cubic magnesium telluride MgTe (space group No. 216), +2% [110] uniaxial strain / HSE06 hybrid DFT / computed smallest direct gap 3.174 eV [measured: unstrained MgTe (F-43m): band gap 3.5 eV (quoted in the Experimental column of Table 1)]
monoclinic Ga₂Ag₂S₃Te (space group No. 5) / HSE06 hybrid DFT / computed smallest direct gap 1.902 eV
monoclinic GaAl₂InAs₂Sb₂ (space group No. 6), (010)-plane biaxial strain: +0.75% / GW (G0W0 from r2SCAN) / computed smallest direct gap 0.817 eV
trigonal calcium gallium selenide Ca₂Ga₂Se₅ (space group No. 164), using the Ca₂Al₂Se₅ cell parameters / HSE06+D3 / computed smallest direct gap 0.914 eV